1. NaFeMo₂O₈ (No. 15): r²SCAN+U average volume per atom 15 Å³/atom
2. LaCoAl₄ (No. 51): DFT-r2SCAN mass density 4.68 g/cm³, signed distance to the hull of all other phases (positive above) -4 meV/atom, cohesive energy per atom 4.34 eV atom⁻¹, DOS at the Fermi level 0.20 per eV per atom [observed: density = 4.61 g/cm³ (orthorhombic)]
3. Fe3P (Pnma): DFT-PBE largest local moment 2.31 Bohr magnetons, μ_0M_s 1.42 T, magnitude of the spin polarization at the Fermi level 41 %, lowest energy among non-FM spin configurations, referenced to FM 67 meV per magnetic atom [observed: Fe3P (Fe3P type, I-4): ordered moment = 1.25 μB (for Fe, Fe(III) site, neutron diffraction); Fe3P (tetragonal, I-4): saturation magnetisation = 1.19 T (293 K)]
4. cotunnite-type CdF₂: DFT-HSE06 calculated VBM–CBM gap 5.0 eV [observed: CdF2 (Fm-3m): band gap = 8.0 eV (approximate value)]
5. Tl₂SrTe₄ (No. 66): DFT-r2SCAN magnetic moment per atom 0.0 μB per atom
6. CsAg₂ZrF₈ (No. 2): DFT-r2SCAN average volume per atom 17 Å³/atom
7. La3Pd3GaP2 (P63/mmc): DFT-r2SCAN largest local moment 0.07 Bohr magnetons, μ_0M_s 0.03 T, magnitude of the spin polarization at the Fermi level 33 %, lowest energy among non-FM spin configurations, referenced to FM 5 meV per magnetic atom
8. Mn₆ZnBi₆ (No. 189): DFT-r2SCAN magnetic moment per atom 1.9 μB per atom
9. CaLa₃C (No. 164): r²SCAN+rVV10 mass density 4.90 g/cm³, cohesive energy per atom 4.63 eV atom⁻¹
10. NaZnAs (P4/nmm): DFT-HSE06 average volume per atom 21 Å³/atom
11. MnCl2 (Cm): DFT-PBE mass density 2.87 g/cm³, signed distance to the hull of all other phases (positive above) 35 meV/atom, cohesive energy per atom 3.33 eV atom⁻¹ [observed: MnCl2 (R-3m): cohesive energy = 3.5 eV per atom (heats of formation); MnCl2 (scacchite, R-3m): density = 2.98 g/cm³ (specific gravity)]
12. Cs₃Fe₂Cl₉ (No. 164): r²SCAN+U+rVV10 average volume per atom 27 Å³/atom [observed: Cs3Fe2Cl9 (P63/mmc): volume = 28.79 Å³/atom (diffraction)]